DFT results

Compound, Space group, Case, Theory, Linewidth of each of the two Ce(III) emission sub-bands at 300 K [meV]
Ca₂Si₅N₈, Cc, -, a calculation of Ce³⁺'s light (PBEsol ΔSCF and a learned potential's force constants), 238
Ca2Al2SiO7, P21, -, a calculation of Ce³⁺'s light (r2SCAN+U ΔSCF and a learned potential's force constants), 253
CaGd₂Al₄SiO₁₂, I4₁/acd, site: Ca, a calculation of Ce³⁺'s light (PBEsol ΔSCF and a learned potential's force constants), 240
Ca3Gd9Al13Si7O44N4, C2, -, a calculation of Ce³⁺'s light (PBEsol ΔSCF and a learned potential's force constants), 287
Sr₂Si₅N₈, Pmn2₁, -, a calculation of Ce³⁺'s light (PBEsol ΔSCF and a learned potential's force constants), 239
Gd3LuMgSi3O13, P63, -, a calculation of Ce³⁺'s light (r2SCAN+U ΔSCF and a learned potential's force constants), 272
YAl₃Se₆, P-31c, -, a calculation of Ce³⁺'s light (r2SCAN+U ΔSCF and a learned potential's force constants), 149
Gd₄Si₃O₁₂, R3, site: Gd4, a calculation of Ce³⁺'s light (r2SCAN+U ΔSCF and a learned potential's force constants), 501
LaYB2O6, P-1, site: La1, a calculation of Ce³⁺'s light (PBEsol ΔSCF and a learned potential's force constants), 170
SrCa₂AlO₄F, I4/mcm, -, a calculation of Ce³⁺'s light (PBEsol ΔSCF and a learned potential's force constants), 175
gadolinium aluminum garnet (Gd₃Al₅O₁₂), -, -, a calculation of Ce³⁺'s light (PBEsol ΔSCF and a learned potential's force constants), 245
KGd(CO₃)₂, C2/c, -, a calculation of Ce³⁺'s light (PBEsol ΔSCF and a learned potential's force constants), 241